Computed values

r2SCAN gives delafossite copper indium oxide an a-axis lattice constant of 3.307 Å and a c of 17.317 Å. In the lab, it shows a = 3.29, c = 17.39 Å (3-layer polytype, powder).
r2SCAN+U gives szomolnokite (FeSO4·H2O) (No. 15) an a-axis lattice constant of 6.983 Å, a unit-cell parameter b of 7.675 Å, a c of 7.635 Å and a crystallographic angle β of 116.04 deg. As measured, it has a = 7.04, b = 7.576, c = 7.745 Å (single crystal, 113 K, single-crystal XRD, on the paper's own axes).
B3LYP gives IrSb3 (Im-3) an a-axis lattice constant of 9.436 Å. Experimentally, it has a = 9.253 Å.
rev-vdW-DF2 gives Pt5Se4 (No. 14) an a-axis lattice constant of 6.645 Å, a unit-cell parameter b of 4.655 Å, a c of 11.234 Å and a crystallographic angle β of 101.42 deg. When it is measured, a = 6.584, b = 4.602, c = 11.1 Å (single crystal, X-ray diffraction, on the paper's own axes).
HSE06 gives o-terbium manganite an a-axis lattice constant of 5.881 Å, a unit-cell parameter b of 7.332 Å and a c of 5.281 Å. In the lab, TbMnO3 (Pnma) shows a = 5.831, b = 7.403, c = 5.297 Å (diffraction, on the paper's own axes).
vdW-DF-cx predicts that Ba3Bi2TeO9 (No. 165) has an a-axis lattice constant of 6.205 Å and a c of 14.717 Å. Experimentally, it has a = 6.183, c = 14.864 Å (diffraction).
vdW-DF2 predicts that Os (P63/mmc) has an a-axis lattice constant of 2.822 Å and a c of 4.448 Å. In the lab, it shows a = 2.74, c = 4.33 Å (hexagonal).
rev-vdW-DF2 gives thallium arsenic selenide (Tl3AsSe3) (No. 160) an a-axis lattice constant of 9.971 Å and a c of 7.139 Å. In the lab, Tl3AsSe3 (R3m) shows a = 9.87, c = 7.094 Å (single crystal).